Compound  Space group  System  Functional  Remark  Result  experiment
tetragonal CdSnO2  P4mm  -  DFT (r2SCAN)  doubtful: it includes the strain energy of another functional's geometry  formation energy from the elements -1.09 eV atom⁻¹  -
trigonal VMoC  P3m1  -  SevenNet-l3i5 (machine-learned potential)  -  lowest zone-center optical phonon frequency (negative if imaginary) 173.4 1/cm  -
Pb2RuNbO6  P4/mbm  -  DFT-LDA  -  net spin moment 0.06 μB per atom  -
beta-Ge3N4  P63/m  -1.2% biaxial strain in the (0001) plane  DFT (PBEsol)  -  cell volume per atom 12.2 Å³/atom  -
orthorhombic iron(III) phosphate  Cmcm  in the ferromagnetic phase  DFT (PBEsol)  -  average DOS within approximately ±0.4 eV of the Fermi level 0.217 states/eV per atom; spin polarization P close to the Fermi level -26.47 %; maximum site-projected spin moment 3.690 Bohr magnetons  FePO4 (Pnma): ordered moment 4.15 μB (for Fe, at 2 K, by neutron diffraction, on a powder)
NiFe  P4mm  -  DFT (PBEsol)  -  net spin moment 1.62 μB per atom  NiFe (alloy, Fm-3m): saturation moment per atom 1.64 μB (magnetic induction)
monoclinic ordered TiSi0.5Ge1.5  Cm  -  DFT (PBE)  -  formation energy from the elements -0.14 eV atom⁻¹  -
SnGeO4  P2/c  -3.6% biaxial strain in the (100) plane  B3LYP  -  calculated energy band gap 4.22 eV  -
SnSe2  -  sheet, +1% biaxial strain in its plane  DFT (PBE)  -  lowest zone-center optical phonon frequency (negative if imaginary) 103.4 1/cm  -
WC-type NbN  P-6m2  +2.4% biaxial strain in the (10-10) plane, other dimensions held  DFT-LDA  -  average DOS within approximately ±0.2 eV of the Fermi level 0.104 states/eV per atom  -
CrTiHfN3  P3m1  -  DFT (PBEsol)  -  cell volume per atom 9.7 Å³/atom  -
orthorhombic InMnO2  Pna21  -  PBE+U  -  cell volume per atom 15.9 Å³/atom  -
rhombohedral Ti2Ni2AlSb  R3m  under biaxial strain of +0.8% in the (0001) plane  DFT (PBEsol)  -  electron effective mass m* 0.84 m_e  -
monoclinic SnGeSi2O8  P2/m  under biaxial strain of +1.5% in the (001) plane  SevenNet-l3i5 (machine-learned potential)  -  elastic strain energy 5.091 meV atom⁻¹; average in-plane stress (σ_xx + σ_yy)/2 (tensile > 0) 5.745 GPa  -
monoclinic Mo3Mn3IrPt  Pm  -  DFT (PBEsol)  -  average DOS within approximately ±0.2 eV of the Fermi level 1.167 states/eV per atom  -
tetragonal zinc monoselenide  P4/nmm  under biaxial strain of -3% in the (001) plane  PET-MAD-S 1.6+D3(BJ) (machine-learned potential)  without LO-TO splitting  maximum zone-center phonon frequency (no LO-TO splitting) 263 1/cm  unstrained ZnSe (zinc blende, F-43m): highest zone-centre phonon 205 cm⁻¹ (powder, 300 K, Raman scattering)
hexagonal Zr2Al3C4  P63/mmc  under biaxial strain of +2% in the (11-20) plane  DFT (PBE)  -  average DOS within approximately ±0.4 eV of the Fermi level 0.116 states/eV per atom; elastic strain energy 11.72 meV atom⁻¹; average in-plane stress (σ_xx + σ_yy)/2 (tensile > 0) 7.614 GPa  -
silver(I) perrhenate scheelite  -  -  DFT (PBE)  -  bulk modulus B_0 29 GPa  bulk modulus 31 GPa
trigonal Co7Pd3  P3m1  +1% axial strain in the [1-100] direction  DFT (PBE)  -  cell volume per atom 12.5 Å³/atom  -
orthorhombic indium monobismuthide  Immm  +1% axial strain in the [100] direction  MACE-MPA-0 (machine-learned potential)  -  cell volume per atom 30.7 Å³/atom  unstrained InBi (P4/nmm): volume 29.88 Å³/atom (diffraction)
CaMnBi2  P4/nmm  +2.4% biaxial strain in the (100) plane  DFT (PBEsol)  -  cell volume per atom 26.8 Å³/atom  unstrained CaMnBi2 (P4/nmm): volume 28.05 Å³/atom (diffraction)
gamma-phosphorus(V) nitride  -  under biaxial strain of -1.2% in the (001) plane  DFT-LDA  -  maximum first-shell bond length around nitrogen 1.727 angstrom; perpendicular strain ε_⊥ along the (001) normal 0.404 %  -
B2 MnZn  Pm-3m  +1.6% biaxial strain in the (001) plane  MACE-MPA-0 (machine-learned potential)  -  maximum zone-centre vibrational frequency of the computational cell 221.8 1/cm; elastic strain energy 0.481 meV atom⁻¹; average in-plane stress (σ_xx + σ_yy)/2 (tensile > 0) 0.467 GPa  -
Ir5CoAl6  Cmmm  +2% uniaxial strain along [100]  PET-OMat-S (machine-learned potential)  -  cell volume per atom 13.5 Å³/atom  -